Simulation summary

Within DFT-PBE, AlGa2P2As in Imm2 is found to have an electron band mass of 0.11 m_0.
Within DFT-PBE, Cd3ZnS4 in Cm is found to have a V/N of 24.4 Å³/atom.
Within MACE-MPA-0 (machine-learned potential), NbMo₂CrN₄ in #164 is found to have a Voigt–Reuss–Hill shear modulus of 171.7 GPa, an aggregate Young's modulus Y (VRH) of 448.4 GPa, an elastic tensor component C11 of 607.0 GPa, an elastic tensor component C12 of 262.2 GPa, an elastic tensor component C13 of 252.8 GPa and an elastic tensor component C33 of 725.4 GPa.
Within DFT-PBE, ordered Ga₁.₅Al₀.₅NAs in #8 is found to have an average DOS within approximately ±0.2 eV of the Fermi level of 0.051 states/eV per atom.
Within DFT-PBEsol, cubic K₂SiF₆ in #225 is found to have a calculated minimum vertical band gap of 7.135 eV. Measurements on it find an optical gap of 9.6 eV (powder, 7.3 K, exciton peak in synchrotron VUV luminescence excitation spectrum).
Zn₄CrAlO₇ in #194 was studied in PBE+U, where its formation energy equals -2.19 eV per atom.
Within MACE-MPA-0 (machine-learned potential), Ti₃Mo₃Co₇ in #160 (remark: without LO-TO splitting) is found to have a highest Γ-point phonon frequency of 291 cm-1.
CuGaOTe in #156 (at 3 GPa) was studied in DFT-PBEsol, where its V/N equals 17.4 Å³/atom.
BiFeO₃ in #160 was studied in DFT-PBE, where its V/N equals 13.3 Å³/atom. As measured, BiFeO3 (R3c) has a volume of 12.40 Å³/atom (10 K, diffraction).
Zn₂HfPbO₆ in #146 was studied in SevenNet-0 (machine-learned potential) (remark: without LO-TO splitting), where its highest Γ-point phonon frequency equals 641 cm-1.
Ti3AlN4 in R-3m was studied in r²SCAN+rVV10, where its average DOS within approximately ±0.2 eV of the Fermi level equals 0.366 states/eV per atom.
TaTiW₅Mo in #160 was studied in PET-OMat-S (machine-learned potential), where its lowest Γ-point phonon frequency excluding acoustic modes (imaginary reported as negative) equals 114.5 cm-1.
Cu₃TeS₃Cl in #160 (+3% shear strain between [1-100] and [11-20]) was studied in DFT-PBEsol (remark: doubtful), where its hole effective mass (harmonic mean over directions) equals 0.835 m_0.
NbW₂Mo₃ in #12 (-0.8% biaxial strain in the (010) plane) was studied in DFT-r2SCAN, where its average DOS within approximately ±0.2 eV of the Fermi level equals 0.433 states/eV per atom, its strain energy equals 3.019 meV atom⁻¹ and its mean in-plane normal stress in the tension-positive convention equals -3.818 GPa.
Within SevenNet-0 (machine-learned potential), HfTaGe₂Si₂ in #5 is found to have a lowest Γ-point phonon frequency excluding acoustic modes (imaginary reported as negative) of 77.03 cm-1.
ordered W₀.₂₅Mo₀.₇₅ in #71 was studied in SevenNet-l3i5 (machine-learned potential), where its V/N equals 16.0 Å³/atom.